compound & symmetry & case & theory & remark & result & experiment \\
\hline
ZrCo2Sb2 & I4/mmm & - & HSE12 & doubtful: it relaxed to a cell whose proportions differ from the given one's by over 8%; without LO-TO splitting & highest phonon wavenumber at q = 0 (without LO–TO splitting) 256 1/cm & - \\
ZrPtSSe$_{3}$ & Pm, #6 & - & PBEsol & - & theoretical electronic band gap 0.22 eV & - \\
Zn$_{3}$Se$_{2}$Te & C222, #21 & - & r2SCAN & - & formation energy per atom -0.56 eV/atom & - \\
Ti$_{3}$Ni & Pm-3n, #223 & - & r2SCAN & without LO-TO splitting & highest phonon wavenumber at q = 0 (without LO–TO splitting) 295 1/cm & - \\
cubic ZnTe & - & +1.5% strain along [111], no Poisson relaxation & GLLB-SC & - & theoretical electronic band gap 1.82 eV & unstrained ZnTe (F-43m): band gap 2.26 eV (bulk) \\
B19 TiNi & - & - & HSE06 & - & DOS near E$_{F}$ (about ±0.2 eV) 0.420 states/eV per atom; mean magnitude of the group velocity on the Fermi surface 4.469 10⁵ m/s & - \\
MgZnS2 & Pmmn & - & PBEsol & - & lowest ω$_{opt}$(Γ) (< 0 if imaginary) 61.56 1/cm & - \\
Mg$_{2}$LaHgP$_{3}$ & P6$_{3}$/mmc, #194 & - & optPBE-vdW & doubtful: differences from other cells or methods may come from unequal k-meshes, smearings or other settings; without LO-TO splitting & highest phonon wavenumber at q = 0 (without LO–TO splitting) 370 1/cm & - \\
GaAlB$_{2}$N$_{4}$ & R3m, #160 & - & AM05 & - & electron effective mass 0.41 m_0 & - \\
MgZn$_{2}$S$_{2}$Se & P3m1, #156 & +0.5% biaxial strain parallel to (0001) & PBEsol & - & lowest ω$_{opt}$(Γ) (< 0 if imaginary) 50.99 1/cm; average κ$_{L}$ at 300 K 12.81 W/m-K; basal-plane (⊥ c) lattice thermal conductivity at T = 300 K 14.30 W/m-K; c-axis lattice thermal conductivity at 300 K 9.824 W/m-K; average κ$_{L}$ at 300 K (isotopically pure) 13.41 W/m-K & - \\
VPd$_{2}$Zn & P4/mmm, #123 & - & PET-OMat-S (machine-learned potential) & - & Voigt–Reuss–Hill shear modulus 68.57 GPa; Young's modulus (Voigt–Reuss–Hill average) 180.6 GPa; C$_{11}$ 274.1 GPa; C$_{12}$ 82.68 GPa; C$_{13}$ 135.8 GPa; C$_{33}$ 223.5 GPa & - \\
Rh$_{2}$PtCu$_{3}$ & Amm2, #38 & - & PBEsol & - & formation energy per atom 0.04 eV/atom & - \\
Ba$_{2}$NiPdO$_{6}$ & P-3m1, #164 & - & r2SCAN+rVV10 & doubtful & harmonic average of the effective mass of holes over crystal directions 2.162 m_0 & - \\
KLiTl$_{2}$O$_{2}$ & Cm, #8 & - & PBEsol & - & harmonic average of the effective mass of holes over crystal directions 1.571 m_0; Voigt–Reuss–Hill shear modulus 11.71 GPa; Young's modulus (Voigt–Reuss–Hill average) 29.92 GPa; Poisson's ratio from the Hill-averaged bulk and shear moduli 0.277; longitudinal wave speed c$_{L}$ in a polycrystal 2.435 km/s & - \\
Zn$_{2}$GaAl & C2/m, #12 & at a pressure of 16 GPa & AM05 & - & DOS near E$_{F}$ (about ±0.2 eV) 0.276 states/eV per atom; mean magnitude of the group velocity on the Fermi surface 13.87 10⁵ m/s & - \\
La$_{3}$Hg$_{2}$ & I4/mmm, #139 & - & PBEsol & - & C$_{33}$ 52.91 GPa; C$_{44}$ 27.18 GPa; Poisson's ratio from the Hill-averaged bulk and shear moduli 0.283; longitudinal wave speed c$_{L}$ in a polycrystal 2.607 km/s; transverse wave speed c$_{T}$ in a polycrystalline solid 1.435 km/s; θ$_{D}$ from the mean sound velocity 155.3 K & - \\
CsI$_{2}$ & C2/m, #12 & - & DD-r2SCANH & - & theoretical electronic band gap 3.10 eV & - \\
zircon-type LuVO$_{4}$ & - & - & r2SCAN & - & unit-cell parameter a 7.016 Å; lattice parameter c 6.215 Å; ρ$_{calc}$ 6.294 g/cm3; average nearest-neighbor distance 1.795 Å; shortest O–neighbor distance in the first coordination shell 1.705 Å; maximum distance from O to its first-shell neighbors 1.705 Å & a = 7.023, c = 6.231 Å (powder XRD at ambient conditions), density 6.266 g/cm³ (zircon-type, single crystal, 296 K, X-ray density, single-crystal X-ray diffraction) \\
NaTlS & P3m1, #156 & - & PBEsol+D3 & - & volume 25.8 Å³ per atom & - \\
Ag2GaScS4 & I-4 & - & PBEsol & - & bulk elastic modulus 69 GPa & - \\
AlInW$_{2}$O$_{8}$ & P-3m1, #164 & - & PET-OMat-S (machine-learned potential) & without LO-TO splitting & highest phonon wavenumber at q = 0 (without LO–TO splitting) 986 1/cm & - \\
hexagonal ZrO & P-62m & +5.4% shear strain between [0001] and [1-100] & PBEsol & without LO-TO splitting & highest phonon wavenumber at q = 0 (without LO–TO splitting) 550 1/cm & - \\
TiNb$_{4}$ & R-3m, #166 & - & PBEsol & - & lowest ω$_{opt}$(Γ) (< 0 if imaginary) 130.8 1/cm & - \\
La$_{3}$Au$_{3}$SbP$_{2}$H$_{3}$ & R3, #146 & - & HSE06 & - & theoretical electronic band gap 0.56 eV & - \\
Sn$_{3}$MgO$_{4}$ & Amm2, #38 & [010], [100] shear strain component = +3% & DD-RSH-CAM & - & theoretical electronic band gap 1.78 eV & - \\
Cd$_{3}$HgTe$_{4}$ & R3m, #160 & under uniaxial strain of +1.5% in the [1-100] direction & GW (G₀W₀@HSE06) & - & theoretical smallest valence-to-conduction band gap at the same k-point 1.004 eV & Cd0.75Hg0.25Te (alloy, F-43m): optical gap 1.03 eV (film, electrodeposited, annealed at 300 C, optical absorption) \\
Hg$_{3}$ZnS$_{3}$Te & R3m, #160 & - & TASK & - & harmonic average of the effective mass of holes over crystal directions 0.226 m_0 & - \\
GaAl$_{5}$SbAs$_{5}$ & P3m1, #156 & -4.5% biaxial strain in (0001), no Poisson relaxation & SevenNet-0 (machine-learned potential) & without LO-TO splitting & highest phonon wavenumber at q = 0 (without LO–TO splitting) 378 1/cm & - \\
Mg2PN3 & Cmc21 & -0.5% uniaxial strain along [001] & MACE-MPA-0 (machine-learned potential) & - & energy relative to the unstrained structure 0.142 meV per atom; uniaxial stress (tension positive) -0.817 GPa & - \\
HfRuI6 & P-31m & -0.75% biaxial strain in the (0001) plane & r2SCAN+D3(BJ) & - & lowest ω$_{opt}$(Γ) (< 0 if imaginary) -46.21 1/cm & - \\
LuCuIn$_{3}$ & I4mm, #107 & - & r2SCAN & - & formation energy per atom -0.22 eV/atom & - \\
MgCd$_{2}$Cl$_{6}$ & C2/m, #12 & - & PET-OMat-S+D3(BJ) (machine-learned potential) & without LO-TO splitting & highest phonon wavenumber at q = 0 (without LO–TO splitting) 296 1/cm & - \\